Nd2SbO2 (I4/mmm): calculated and measured properties

Lattice constant c
- calculated, PBE: 13.71 Å
- measured: 13.555 Å (single crystal, 293 K, single-crystal X-ray diffraction)

Lattice constant a
- calculated, PBE: 3.966 Å
- measured: 3.965 Å (single crystal, 293 K, single-crystal X-ray diffraction)